Computed values

## Hf1 Sn1 Te4 (I-4, No. 82), (001)-plane biaxial strain: -1.2%
CHGNet 0.3.0 (machine-learned potential) results
V/N: 41 Å³ per atom

## Ca1 Hf2 O6 Sr1 (Fm-3m, No. 225)
SevenNet-l3i5 (machine-learned potential) results
V/N: 14 Å³ per atom

## Hf1 Mo2 N4 Ti1 (Pmm2, No. 25)
PBEsol results
V/N: 10 Å³ per atom

## β-Ge3N4, (0001)-plane biaxial strain: +1.2%
SevenNet-0 (machine-learned potential) results
V/N: 13 Å³ per atom

## Al3 Ir1 Nb1 Ru4 Ti1 (Amm2, No. 38), (100)-plane biaxial strain: -2.25%
PET-OMAD-S (machine-learned potential) results
V/N: 14 Å³ per atom

## Mo1 Nb1 Pt4 Si6 (Pm, No. 6)
MACE-MPA-0 (machine-learned potential) results
V/N: 15 Å³ per atom

## Mo1 S1 Se1 (P6_3mc, No. 186)
PBE+D3(BJ) results
V/N: 18 Å³ per atom

## I2 S1 Sb2 Se1 (P2_1/m, No. 11), ε_[001] = -1.6%, uniaxial
PBE+D3(BJ) results
V/N: 30 Å³ per atom

## Be3 Hg2 Te6 Zn1 (P3m1, No. 156)
PBE results
V/N: 28 Å³ per atom

## Al3 In1 O6 (Cm, No. 8)
SevenNet-l3i5+D3(BJ) (machine-learned potential) results
V/N: 11 Å³ per atom

## In3B4P7 (Cm), at 2 GPa
rVV10 results
V/N: 20 Å³ per atom

## Hf1 O6 Sr2 Ti1 (P4/mmm, No. 123)
PET-OMAD-S (machine-learned potential) results
remark: doubtful: the cells may differ in a second way, such as a distortion that only some of them made, so their differences needn't come from the stated change
V/N: 13 Å³ per atom

## Al1 As1 B2 P2 (P3m1, No. 156), ε_[0001] = -1.2%, uniaxial
PBE+D3 results
V/N: 15 Å³ per atom

## ilmenite-type LiNbO3
SevenNet-0 (machine-learned potential) results
V/N: 12 Å³ per atom
experimental value: volume 11.26 Å³/atom (diffraction)

## Bh CoPt (P-6m2), at 4 GPa
PET-OMat-S (machine-learned potential) results
V/N: 13 Å³ per atom
experimental value: CoPt (P4/mmm) at ambient pressure: volume 13.34 Å³/atom (diffraction)

## C1 N3 Ti8 (C222, No. 21), (001)-plane biaxial strain: +2.4%
PET-MAD-S 1.6 (machine-learned potential) results
V/N: 13 Å³ per atom

## As1 Pt1 Sr1 (P6_3/mmc, No. 194), ε_[1-100] = -3.6%, uniaxial
WC results
V/N: 23 Å³ per atom

## zinc blende InN, (111)-plane biaxial strain: +2%
GFN1-xTB (tight binding) results
V/N: 18 Å³ per atom
experimental value: unstrained InN (P63mc): volume 15.39 Å³/atom (diffraction)

## Ge3 Pd8 Si1 (Pmm2, No. 25)
PBEsol results
V/N: 14 Å³ per atom

## Cd1 Mg1 O3 Zn1 (P3m1, No. 156), ε_[0001] = +1.5%, uniaxial
revPBE+D3 results
V/N: 14 Å³ per atom

## Cd1 Hf1 Rb2 Se4 (P-6m2, No. 187), (0001)-plane biaxial strain: +1.5%
rev-vdW-DF2 results
V/N: 35 Å³ per atom

## S1 Te1 Zn2 (Cm, No. 8)
PET-OMat-S (machine-learned potential) results
V/N: 25 Å³ per atom

## Ca3 S1 Si1 (Pm-3m, No. 221)
PBE results
V/N: 29 Å³ per atom

## Cl1 Li1 (P6_3mc, No. 186)
revPBE results
V/N: 22 Å³ per atom
experimental value: Cl1 Li1 (Fm-3m): volume 17.00 Å³/atom (diffraction)

## α-LiAlO2 (R-3m, No. 166)
PBEsol results
V/N: 8 Å³ per atom
experimental value: LiAlO2 (P41212): volume 10.43 Å³/atom (345 K, diffraction)

## CuCdGaO3 (P3m1), at 8 GPa
PET-MAD-S 1.6 (machine-learned potential) results
V/N: 10 Å³ per atom

## Hf1 Si4 Ti3 (Pmmm, No. 47), (010)-plane biaxial strain: +1.5%
SevenNet-l3i5 (machine-learned potential) results
V/N: 15 Å³ per atom

## Mn1 Nb1 Si1 (P-62m, No. 189)
PBE results
V/N: 14 Å³ per atom
experimental value: volume 14.07 Å³/atom (diffraction)

## In1 Li2 Pd1 (F-43m, No. 216)
PBE results
V/N: 16 Å³ per atom

## H6 La1 O6 Y1 (P-6, No. 174), (0001)-plane biaxial strain: +1.2%
r2SCAN results
V/N: 9 Å³ per atom

## La1 Sn1 Zn1 (Ima2, No. 46)
PBEsol results
V/N: 25 Å³ per atom

## Zn2SiGeP4 (Pc), +3.6% biaxial strain in the (010) plane
PET-OMat-S+D3(BJ) (machine-learned potential) results
V/N: 20 Å³ per atom